Simulation summary

## InCu₂AgCo₂ (#156)
PBEsol results
enthalpy of formation: 0.26 eV atom⁻¹

## AlNaSe₂ (#122), +1.6% strain applied along the [110] axis
SCAN+rVV10 results
hole conductivity effective mass (directional harmonic mean): 0.634 m_0

## Sn₂AgPdCa (#119)
r²SCAN results
crystallographic density D_x: 6.904 g/cm³
average nearest-neighbor distance ⟨d_NN⟩: 2.860 Å
a-axis lattice constant: 4.580 Å
c: 11.28 Å
⟨d⟩ from the Sn site to its 5 NNs: 2.715 Å

## Sn₂Ir (#225), +1.5% isotropic strain within the (110) plane
LDA results
D(E) averaged from about 0.2 eV below to about 0.2 eV above E_F: 0.431 states/eV per atom
Fermi-surface average of v_F: 7.357 10⁵ m/s
strain energy per atom: 4.295 meV per atom
mean in-plane stress σ_∥ (positive = tensile): 2.230 GPa

## Co5Pd4Ni (P3m1), +2% uniaxial strain along [1-100]
PBEsol results
remark: doubtful
D(E) averaged from about 0.2 eV below to about 0.2 eV above E_F: 1.011 states/eV per atom
spin polarisation in the vicinity of the Fermi level: -68.57 %
strain energy per atom: 3.803 meV per atom

## FeMn₂Ca₃O₉ (#156), using the Sr₃Mn₂FeO₉ cell parameters
HSE06 results
calculated electronic band gap: 0.00 eV

## In₅Au (#65)
r²SCAN results
crystallographic density D_x: 8.781 g/cm³
average nearest-neighbor distance ⟨d_NN⟩: 3.052 Å
a-axis lattice constant: 4.434 Å
unit cell dimension b: 13.18 Å
c: 4.989 Å
⟨d⟩ from the Au site to its 12 NNs: 3.216 Å

## orthorhombic MoSrO₃, -1.6% isotropic strain within the (001) plane
PET-OMAD-S (machine-learned potential) results
mean atomic volume: 12.2 Å³/atom

## Ag₆SrAs₂ (#123)
TPSS results
remark: doubtful: it includes the strain energy of another functional's geometry
enthalpy of formation: -0.25 eV atom⁻¹

## Bi₃O₄Br (#123)
MACE-MPA-0 (machine-learned potential) results
mean atomic volume: 18.9 Å³/atom
measured: Bi3O4Br (Pnna): volume = 19.23 Å³/atom (diffraction)

## YMg₄La₃ (#123)
PBEsol+SOC results
calculated electronic band gap: 0.00 eV

## Al₂NP (#160), 8 GPa
r²SCAN results
mean atomic volume: 14.1 Å³/atom

## LaYAl2O6 (P4/mmm)
GW (G₀W₀@HSE06) results
calculated direct gap E_g,dir: 5.556 eV

## Cs₄Au₂PBi (#38)
MACE-MPA-0 (machine-learned potential) results
lowest Γ-point phonon frequency excluding acoustic modes (imaginary reported as negative): 19.24 cm⁻¹

## GaZnLa (#46)
r²SCAN results
D(E) averaged from about 0.2 eV below to about 0.2 eV above E_F: 0.378 states/eV per atom
ΔE (vs. Imm2 phase): 7.45 meV per atom

## anticotunnite Mg₂Si, 8 GPa
r2SCAN+rVV10 results
D(E) averaged from about 0.4 eV below to about 0.4 eV above E_F: 0.152 states/eV per atom

## Zn₃Co₂MgSi₂ (#156), using the MgRh₂Zn₃Si₂ cell parameters
PBEsol results
D(E) averaged from about 0.2 eV below to about 0.2 eV above E_F: 0.363 states/eV per atom

## delta3-MoN, 5 GPa
r²SCAN results
a-axis lattice constant: 5.714 Å
c: 5.629 Å
crystallographic density D_x: 9.178 g/cm³
average nearest-neighbor distance ⟨d_NN⟩: 2.138 Å
shortest Mo–X distance (X in the first shell): 2.125 Å
longest Mo–neighbour distance in the first coordination sphere: 2.212 Å
measured: MoN (hexagonal, P63mc) at ambient pressure: a = 5.725, c = 5.608 Å (superstructure cell with doubled axes); MoN (phase not stated) at ambient pressure: density = 9180 kg/m³

## Cu₂Ag (#63), +1.5% [100]/[010] shear strain
r²SCAN results
D(E) averaged from about 0.2 eV below to about 0.2 eV above E_F: 0.292 states/eV per atom
strain energy per atom: 0.583 meV per atom
stress in shear: 0.901 GPa

## AgLa₂Sb₂O (#12)
BLYP results
remark: doubtful: it includes the strain energy of another functional's geometry
enthalpy of formation: -1.48 eV atom⁻¹

## Na2InGaTe4 (Fmm2)
PBE0 results
calculated electronic band gap: 1.91 eV

## Nb₃Zr₃N₄O₆ (#38)
r²SCAN results
mean atomic volume: 13.6 Å³/atom

## SO2 (Aea2), at 2 GPa
GW (G₀W₀@r2SCAN) results
calculated direct gap E_g,dir: 6.910 eV

## Ga2Al2N3Sb (Cm)
PET-OMAD-S (machine-learned potential) results
remark: without LO-TO splitting
highest-frequency Γ mode without LO–TO splitting: 850 cm⁻¹

## CaLu2O4 (Fd-3m)
CAM-B3LYP results
B_0: 129 GPa

## Al₂In₃Sb₂As₃ (#44), +2% isotropic strain within the (010) plane
N12 results
strain energy per atom: 7.289 meV per atom
mean in-plane stress σ_∥ (positive = tensile): 2.068 GPa

## CsCrSb2S7 (C2)
PBEsol results
magnetic moment: 0.27 μB per atom

## WAs (Cmcm)
r²SCAN results
longest As–neighbour distance in the first coordination sphere: 2.906 Å

## Mo₇Mn (#123)
PBEsol results
a-axis lattice constant: 4.381 Å
c: 6.174 Å
crystallographic density D_x: 10.18 g/cm³
average nearest-neighbor distance ⟨d_NN⟩: 2.677 Å
shortest Mn–X distance (X in the first shell): 2.674 Å
longest Mn–neighbour distance in the first coordination sphere: 2.674 Å

## Cs₃O₄F (#139)
PBEsol results
mean atomic volume: 23.4 Å³/atom

## InSr (#166), initially CuPt-type
r²SCAN results
enthalpy of formation: -0.29 eV atom⁻¹

## HfRh5 (Cmmm)
RPA@r2SCAN results
enthalpy of formation: -0.46 eV atom⁻¹